r2SCAN meta-GGA predicts that W4ZnCu3O16 in P1, no. 1 has a W–O nearest-neighbor distance of 1.76 Å, a Cu–O nearest-neighbor distance of 1.94 Å and a Zn–O nearest-neighbor distance of 2.00 Å.
r2SCAN shifted to the HSE06 gap gives Cs3AlO3 in P21/c a direct absorption edge (α = 1 μm⁻¹) of 4.24 eV, a calculated E_onset − E_g of 0.47 eV, a direct absorption edge (α = 10 μm⁻¹) of 4.70 eV, a direct absorption coefficient at 589 nm of 0.00 per μm and an ideal solar cell efficiency η (thickness L = 0.5 μm, direct absorption) of 0.1 %.
r2SCAN meta-GGA predicts that V4WFe in P4/mmm has an optical absorption per unit volume of a small spherical particle in water between 400 and 700 nm of 11 μm²/μm³ and an optical absorption per unit volume of a small spherical particle in water between 700 and 1350 nm of 3.8 μm²/μm³.
r2SCAN meta-GGA gives PbPd2Ho2 in P4/mbm, no. 127 a first-neighbor distance r(Pd–Pd) of 2.77 Å, a Ho–Pd nearest-neighbor distance of 2.87 Å and a Pd–Pb nearest-neighbor distance of 3.09 Å.
r2SCAN meta-GGA predicts that RhCa6Sr in C2/c, no. 15 has a Ca–Rh nearest-neighbor distance of 2.75 Å and a Sr–Ca nearest-neighbor distance of 4.01 Å.
r2SCAN meta-GGA gives V7Ir6 in R-3m a net spin moment of 0.00 μB per atom.
r2SCAN meta-GGA gives ZnPt2Zr in Pmmn, no. 59 an absorptive part ε_2 of the interband dielectric function averaged from 800 to 2500 nm of 27.
r2SCAN+rVV10 predicts that Ba2GePo2S2 in P21/m has a Bader partial charge averaged over Ba sites of 1.45 e, a Bader partial charge averaged over Ge sites of 0.77 e, a Bader partial charge averaged over Po sites of -0.71 e and a Bader partial charge averaged over S sites of -1.12 e.
HSE06 hybrid DFT predicts that HgP2 in P-3m1, no. 164 has a calculated smallest direct band-gap energy E_g,dir of 0.52 eV and a calculated electronic band gap E_g with SOC included of 0.00 eV.
r2SCAN+U gives GaFeF6 in R-3, no. 148 a DOS effective mass m_d* of the conduction band of 32 m_0, an effective density of states for electrons at T = 300 K of 4.5e+21 cm⁻³, an energy separation to the next conduction band of the same spin of 0.00 eV, an effective mass of holes of 2.5 m_0, a hole density-of-states effective mass of 4.4 m_0 and an effective density of states in the valence band at 300 K of 2.3e+20 cm⁻³.
r2SCAN meta-GGA predicts that V3ScBa2O11 in P21/c, no. 14 has an effective mass of holes in the b direction of 2.8 m_0.
r2SCAN meta-GGA gives InTa4 in C2/m, no. 12 an elastic modulus c11 of 321 GPa, an elastic modulus c12 of 112 GPa, an elastic modulus c13 of 116 GPa, an elastic modulus c22 of 282 GPa, an elastic modulus c23 of 141 GPa and an elastic modulus c33 of 251 GPa.
r2SCAN meta-GGA predicts that Ir8MgSr3 in R3m, no. 160 has an average Bader volume of Sr of 15.5 Å³, an average Bader volume of Mg of 6.3 Å³ and an average Bader volume of Ir of 21.0 Å³.
r2SCAN+U predicts that AcFeTeO6 in P-31c has a conduction-band effective mass parallel to the ab plane of 4.6 m_0.
r2SCAN+rVV10 gives Ca3GeTe4 in Pmn21 a Bader partial charge averaged over Ca sites of 1.47 e, a Bader partial charge averaged over Ge sites of 0.49 e and a Bader partial charge averaged over Te sites of -1.22 e.
r2SCAN meta-GGA predicts that Pd3Sr2Si2 in C2/m, no. 12 has a Pd–Si nearest-neighbor distance of 2.39 Å and a Sr–Si nearest-neighbor distance of 3.17 Å.
r2SCAN+rVV10 gives NiFr2Po2 in Immm, no. 71 a Bader partial charge averaged over Fr sites of 0.71 e, a Bader partial charge averaged over Ni sites of -0.02 e and a Bader partial charge averaged over Po sites of -0.70 e.
r2SCAN meta-GGA gives Mn2VTi in P4/mmm, no. 123 a real permittivity ε′ at 633 nm of 3.8 and an Im(ε) at 633 nm of 17.
HSE06 hybrid DFT gives Rb2KLuCl6 in Fm-3m a calculated smallest direct band-gap energy E_g,dir of 6.23 eV and a calculated electronic band gap E_g with SOC included of 6.21 eV.
r2SCAN+rVV10 predicts that HgLaRbTe3 in Cmcm, no. 63 has a mercury 5d band centre (filled states only, valence band top at zero) of -6.84 eV, a n(Te 5s) per atom summed over filled states of 1.8, a tellurium 5s band centre (filled states only, valence band top at zero) of -10.31 eV, a n(Te 5p) per atom summed over filled states of 4.8 and a tellurium 5p band centre (filled states only, valence band top at zero) of -1.54 eV.
r2SCAN meta-GGA predicts that Ga2NbTi in Amm2, no. 38 has a reflectivity at 450 nm of 46 %, a reflectivity at 550 nm of 48 %, a reflectivity at 633 nm of 51 % and a reflectivity at 650 nm of 51 %.
r2SCAN+rVV10 predicts that Bi3SnAu4Ba2 in P-4m2, no. 115 has a n(Ba 5p) per atom summed over filled states of 6.0, a barycentre of the filled part of the Ba 5p band referenced to the Fermi energy of -14.04 eV, a n(Au 5d) per atom summed over filled states of 9.7, a barycentre of the filled part of the Au 5d band referenced to the Fermi energy of -4.77 eV, a n(Sn 5s) per atom summed over filled states of 1.7 and a barycentre of the filled part of the Sn 5s band referenced to the Fermi energy of -7.08 eV.
r2SCAN meta-GGA predicts that AgLaSi2 in Cmcm, no. 63 has an unscreened free-carrier plasma energy ħω_p of 3.71 eV, a minimum unscreened plasma energy over polarizations of 3.39 eV, an energy of the lowest plasmon mode of 14.06 eV, a total solar absorptance of an opaque surface of 45 %, a luminous transmittance T_lum for a 10 nm thin film of 26 % and a width of the photon-energy range with hyperbolic dispersion of 0.00 eV.
r2SCAN meta-GGA gives Zn3HfSc2 in P4/mmm, no. 123 a μ_0M_s of 0.052 T and a DOS spin polarization at E_F of 13 %.
r2SCAN meta-GGA gives Al11Zr4Si in Pmmm, no. 47 an absorptive part ε_2 of the interband dielectric function averaged from 800 to 2500 nm of 27.
r2SCAN with spin–orbit coupling predicts that SrHfP2O8 in C2/c, no. 15 has a valence-band spin splitting Δ_v of 0.00 meV, a valence-band spin-splitting coefficient α of 0.00 eV Å, a spin-orbit-induced spin splitting in the conduction band of 0.00 meV and a spin-splitting coefficient α_CB of 0.00 eV Å.
r2SCAN meta-GGA predicts that Pb3AgLa5 in P63/mcm, no. 193 (remark: metallic, and in good metals electrons carry most of the heat) has a Pugh's ductility index (B/G) of 1.92, a speed of sound (longitudinal) of 3.25 km/s, a transverse speed of sound of 1.80 km/s, an average acoustic velocity of 2.01 km/s, a T_Debye of 187 K and a minimum lattice thermal conductivity κ_min of 0.37 W/mK. Experiment gives it a Debye temperature of 142 K (from the low-temperature heat capacity, on a single crystal).
r2SCAN meta-GGA predicts that TiTaZn4 in Pmmm has a n(Ti 3d) per atom summed over filled states of 3.2, a barycentre of the filled part of the Ti 3d band referenced to the Fermi energy of -1.45 eV, a n(Ta 5d) per atom summed over filled states of 4.7, a barycentre of the filled part of the Ta 5d band referenced to the Fermi energy of -2.16 eV, a n(Zn 3d) per atom summed over filled states of 9.9 and a barycentre of the filled part of the Zn 3d band referenced to the Fermi energy of -7.46 eV.
r2SCAN+U+rVV10 shifted to the HSE06 gap gives VSn2TlCl8 in P-1, no. 2 a calculated E_onset − E_g of 0.66 eV, a direct absorption edge (α = 10 μm⁻¹) of 4.75 eV, a direct absorption coefficient at 589 nm of 0.00 per μm and an ideal solar cell efficiency η (thickness L = 0.5 μm, direct absorption) of 6.4 %.
HSE06 hybrid DFT predicts that Ta3SbS8 in P63mc has a calculated electronic band gap E_g with SOC included of 0.00 eV.
HSE06 hybrid DFT predicts that Li3FeB2O6 in P-1, no. 2 has a calculated band gap E_g of 4.18 eV.
r2SCAN meta-GGA gives platinum(IV) sulfide in Fd-3m, no. 227 a principal component of the electric field gradient at the sulfur site of -6.41 ×10²¹ V/m², a sulfur electric field gradient (EFG) asymmetry parameter of 0.00, a magnitude of the S quadrupole coupling constant of 10.8 MHz and a highest nuclear quadrupole resonance frequency of sulfur of 5.38 MHz.